Fe2ScGeC (Cmcm, #63) / DFT (PBEsol) (remark: doubtful: it relaxed to a cell whose proportions differ from the given one's by over 8%) / mean atomic volume: 12.4 Å^3/atom
Mo4W3Nb2 (P-3m1, #164) / PET-OMat-S (machine-learned potential) / mean atomic volume: 16.4 Å^3/atom
AlPt5 (P4/mmm, #123) / DFT (PBEsol) / mean atomic volume: 14.7 Å^3/atom
VZnLa2O6 (R-3, #148) / PET-OMat-S (machine-learned potential) / mean atomic volume: 12.5 Å^3/atom
LaMn3Ge2 (P63/mmc) / PET-OMat-S (machine-learned potential) / mean atomic volume: 17.5 Å^3/atom
NiCuPd4Co2Fe8 (I4/mmm, #139) / DFT (PBEsol) / mean atomic volume: 12.1 Å^3/atom
GaAl3S6 (Cm, #8) / DFT (PBEsol) / mean atomic volume: 23.7 Å^3/atom
Zr12C6AsP2Se3 (P-62m, #189) / hybrid DFT (HSE06) / mean atomic volume: 16.0 Å^3/atom
BaAg2InSn (Imm2) / PET-MAD-S 1.6 (machine-learned potential) / mean atomic volume: 27.1 Å^3/atom
Ni5Ge (C2/m, #12) / PET-OMat-S (machine-learned potential) / mean atomic volume: 11.1 Å^3/atom
GaIr2Hf (Fmmm, #69) / r2SCAN+SOC / mean atomic volume: 15.6 Å^3/atom
Ni2In-type AlZr2 / hybrid DFT (HSE06) / mean atomic volume: 20.5 Å^3/atom
HfZrS4 (C2/m) / r2SCAN+D3(BJ) / mean atomic volume: 22.5 Å^3/atom
Mg4Zn3Cd3Se8Te2 (Cm) / SevenNet-l3i5+D3(BJ) (machine-learned potential) / mean atomic volume: 26.9 Å^3/atom
CdAl4SbAs3Se (Pm) / hybrid DFT (HSE06) / mean atomic volume: 25.1 Å^3/atom
RuTa2ZrBa4O12 (R-3m, #166) / DFT (PBEsol) / mean atomic volume: 14.3 Å^3/atom
Hf5YN6 (C2/m, #12) / DFT (PBEsol) / mean atomic volume: 11.8 Å^3/atom
Ta3Ba4NaO12 (Im-3m, #229) / r2SCAN+rVV10 / mean atomic volume: 14.1 Å^3/atom
InGa2Al2BAs6 (Cm) / SOGGA11 / mean atomic volume: 22.0 Å^3/atom
Ge7C (P-43m, #215) / DFT (PBEsol) / mean atomic volume: 19.8 Å^3/atom
Ti3Pt (Pm-3n) / r2SCAN+rVV10 / mean atomic volume: 15.7 Å^3/atom; vs experiment: volume 15.91 Å³/atom (diffraction)
MnMoV2 (Pmma, #51) / DFT (PBEsol) / mean atomic volume: 12.8 Å^3/atom
AlMo2 (P-3m1, #164) / DFT (PBEsol) / mean atomic volume: 15.1 Å^3/atom
SiGe3S8 (I-42m) / MACE-MPA-0+D3(BJ) (machine-learned potential) / mean atomic volume: 21.7 Å^3/atom